Q: What does PET-OMAD-S+D3(BJ) (machine-learned potential) give for TlGaSSe (P-6m2) (+1% uniaxial strain along [1-100])?
A: The volume is 24.3 Å³/atom.

Task: estimate the DFT-PBEsol result for TaNbO5 (#6) (-1.6% biaxial strain in the (001) plane).
Answer: volume 13.5 Å³/atom

Q: What does DFT-PBEsol give for KYTiO4 (P4/nmm)?
A: The volume is 13.2 Å³/atom.

Q: What does vdW-DF-cx give for AlBNSb (#8) (-1.5% uniaxial strain along [010])?
A: The volume is 15.8 Å³/atom.

Q: What does PBE+D2 give for Ni2PI (#187)?
A: The volume is 16.5 Å³/atom.

Task: estimate the DFT-PBEsol result for La2Ni2I (#187) (-1.5% biaxial strain in the (11-20) plane).
Answer: volume 24.6 Å³/atom

Q: What does DFT-PBEsol give for CoRhAs (#189)?
A: The volume is 13.4 Å³/atom.
As measured, CoRhAs (Pnma) has a volume of 12.99 Å³/atom (diffraction).

Task: estimate the SevenNet-l3i5 (machine-learned potential) result for MgCu2O4 (#88).
Answer: volume 10.0 Å³/atom

Q: What does MACE-MPA-0 (machine-learned potential) give for WHf2SiO8 (P3m1) (at 2 GPa)?
A: The volume is 25.4 Å³/atom.

Task: estimate the r2SCAN+D3(BJ) result for BiSbS3 (C2/m).
Answer: volume 25.8 Å³/atom

Q: What does AM05 give for CoCuGeSi (#26)?
A: The volume is 12.8 Å³/atom.

Task: estimate the DFT-PBE result for WTi2SnS8 (C2/m) (-2% uniaxial strain along [001]).
Answer: volume 21.1 Å³/atom

Q: What does SevenNet-l3i5 (machine-learned potential) give for Pt3NiGeSi3 (#6) (at 16 GPa)?
A: The volume is 13.7 Å³/atom.

Q: What does PBE+D3(BJ) give for MoCrO3S3 (#6) (at 3 GPa)?
A: The volume is 17.3 Å³/atom.

Q: What does PBE+U give for Fe3Co2NbO8 (#5)?
A: The volume is 11.7 Å³/atom.

Task: estimate the DFT (LDA) result for SnGe (#119).
Answer: volume 22.6 Å³/atom

Task: estimate the PET-OMat-S (machine-learned potential) result for SnSiGe2 (#8).
Answer: volume 25.7 Å³/atom

Q: What does DFT-PBE give for Li2PtIn (F-43m)?
A: The volume is 16.3 Å³/atom.

Task: estimate the rev-vdW-DF2 result for TaSbBr (#160) (at 1 GPa).
Answer: volume 23.1 Å³/atom

Task: estimate the CHGNet 0.3.0 (machine-learned potential) result for wurtzite gallium arsenide.
Answer: volume 24.0 Å³/atom
Experimentally, GaAs (F-43m) has a volume of 22.59 Å³/atom (diffraction).

Task: estimate the SCAN result for CeIr3 (#166).
Answer: volume 17.1 Å³/atom
Experiment gives it a volume of 17.65 Å³/atom (diffraction).

Task: estimate the SevenNet-0 (machine-learned potential) result for Ba2ZrNbO6 (#123).
Answer: volume 14.9 Å³/atom

Task: estimate the PBEsol+D3(BJ) result for CuAu-ordered GaAlAs2 (P-4m2).
Answer: volume 22.4 Å³/atom

Task: estimate the DFT-PBEsol result for Fe3PdNi2 (#12) (+1% biaxial strain in the (001) plane).
Answer: volume 11.8 Å³/atom